C8H24Br3N4O4Pd (C2): calculated and measured properties

Volume: measured: 9.51 Å³/atom (223 K, diffraction); 9.53 Å³/atom (273 K, diffraction); 9.55 Å³/atom (323 K, diffraction) | calculated: r²SCAN+rVV10 9.32 Å³/atom